Simulation summary

MnCrVO6 [P-1] by r2SCAN+U => formation enthalpy -2.1 eV/atom
ScHfC2 [R-3m] by r2SCAN meta-GGA => formation enthalpy -0.7 eV/atom
Ag2TiMoO6 [R3] by r2SCAN+U => formation enthalpy -1.8 eV/atom
rhombohedral YFeO3 [#161] by r2SCANh => formation enthalpy -2.9 eV/atom
tetragonal TlPS4 [#82] by r2SCAN+rVV10 => formation enthalpy -0.3 eV/atom
triclinic Sr4Bi3SbO12 [#2] by r2SCAN meta-GGA => formation enthalpy -2.1 eV/atom
rhombohedral BaGe2B6 [#160] by r2SCAN meta-GGA => formation enthalpy -0.1 eV/atom
monoclinic Ba2Hf3O8 [#12] by r2SCAN meta-GGA => formation enthalpy -3.6 eV/atom
Ti5Pt3 [P63/mcm] by r2SCAN meta-GGA => formation enthalpy -0.9 eV/atom
TaMn2 Laves phase by r2SCAN+rVV10 => formation enthalpy -0.1 eV/atom [expt.: formation enthalpy -43.51 kJ/mol (C14 Laves, MgZn2-type, high-temperature direct synthesis calorimetry)]
tetragonal CaZrSb [#139] by r2SCAN meta-GGA => formation enthalpy -0.9 eV/atom
rhombohedral Sr3Sc4O8 [#166] by r2SCAN meta-GGA => formation enthalpy -3.2 eV/atom